Computed values

Compound  Symmetry  Case  Method  Remark  Calculated bandgap energy [eV]  expt.
HfSnO₄  Cmmm, No. 65  -  optB88-vdW  -  2.39  -
tetradymite-type Bi₂Se₂Te  -  2D form, 3 ML  HSE06@PBE  -  1.06  bulk Bi2Se2Te (alloy, R-3m): band gap 0.25 eV (ARPES at 10-80 K)
(111) face-centered cubic Ru surface  -  6.5-Å-thick slab  WC  -  0.00  bulk Ru (P63/mmc): band gap 0 eV (a metal, no gap)
(101̄0) ThRh₂ surface  P6₃/mmc, No. 194  8.1-Å-thick slab  DFT (r2SCAN)  -  0.00  -
SiO2  -  (110) film, about 12 Å thick  DFT-PBEsol  -  3.88  -
Cd6Te2S3Se  Cm  -  DFT-PBEsol  -  0.51  -
InSb  -  (110)-cut slab, thickness ~9 Å, P replacing the outermost Sb atoms  DFT-PBEsol  -  0.51  -
(001) HfPdSi surface  Pnma, No. 62  15.2-Å-thick slab  PW91  -  0.00  -
(110) WSiO₄ surface  I4₁md, No. 109  4.3-Å-thick slab  DFT (r2SCAN)  -  0.90  -
(010) MoFeAl₆ surface  C2/m, No. 12  9.1-Å-thick slab  DFT-PBEsol  doubtful  0.00  -
ordered Hf₀.₅Zr₀.₅S₂  C2/m, No. 12  -  GLLB-SC  -  1.97  -
(010) Y₂O₃ surface  Pccn, No. 56  6.1-Å-thick slab  PBE0@PBE  -  5.06  bulk Y2O3 (cubic, Ia-3): band gap 5.6 eV
GeSb₂Se₄  R3m, No. 160  -  r2SCAN+rVV10  -  0.29  -
CrF3  R-3c  (10-10) surface, 7.1 Å film  DFT (r2SCAN)  -  1.17  -
(0001) LiAg₂ surface  P3̄m1, No. 164  13.6-Å-thick slab  PBE+D3  -  0.00  -
TiSi₃O₈  Immm, No. 71  -  hybrid DFT (HSE06)  -  3.65  -
(110) ZnSe surface  -  10.0-Å-thick slab  BLYP+D3(BJ)  -  1.87  bulk ZnSe (zincblende, F-43m): band gap 2.7 eV (298 K)
ordered SrSe₀.₂₅S₀.₇₅  Pm3̄m, No. 221  -  DFT-PBEsol  -  2.31  -
Sn6Ge8Si3C3  Pm  -  HSEsol  doubtful: the step to a band edge, which was taken from another method's bands, may not hold here  0.00  -
TiFeSb  F-43m  (110) surface, 8.3 Å film  DFT-PBEsol  -  0.00  -
(112̄0) CdAs₂O₆ surface  P3̄1m, No. 162  9.8-Å-thick slab  HSE06@PBE  -  3.04  -
MgSiO3  C2/m  (001) surface, 5.6 Å film  DFT-PBE  -  2.76  bulk MgSiO3 (enstatite, Pbca): band gap 8.8 eV (300 K, normal-incidence specular reflectance)
(100) Sc₂Ni₂In surface  P4/mbm, No. 127  7.1-Å-thick slab  DFT (r2SCAN)  -  0.00  -
InAlN2  I-42d  (110) surface, 8.2 Å film  DFT (LDA)  -  0.97  Al0.5In0.5N (alloy, wurtzite, P63mc): optical gap 2.56 eV (film, sputtered on sapphire, degenerate n-type 10^20-10^21 cm-3, Burstein-Moss shifted)
ordered Sb₂Se₂.₅S₀.₅  Pmn2₁, No. 31  -  HSE06@PBE  -  1.24  -
β-Ge3N4  P63/m  (0001) surface, 7.8 Å film  hybrid DFT (HSE06)  -  1.80  -
ScGaAl₂O₆  R3, No. 146  -  GW (G0W0@PBE)  -  7.05  -
ordered Sn₀.₅Ge₀.₅Se  Cmc2₁, No. 36  -  DFT (LDA)  -  0.19  -
WSSe  P3̄m1, No. 164  -  DFT (r2SCAN)  -  0.97  WSSe (P3m1): optical gap 1.9 eV (film, 1 layer, 0 K, photoluminescence)
ordered W₀.₅Mo₀.₅SSe  Cm, No. 8  2D form, 3 ML  DFT-PBEsol  -  1.01  W0.5Mo0.5SSe (alloy, P63/mmc): optical gap 1.74 eV (nanostructure, UV-Vis absorbance)
MoP₄  C2/c, No. 15  -  DFT-PBE  -  0.00  -
InGa₂Al₉N₁₂  P31m, No. 157  -  HSE06@PBE  -  4.02  -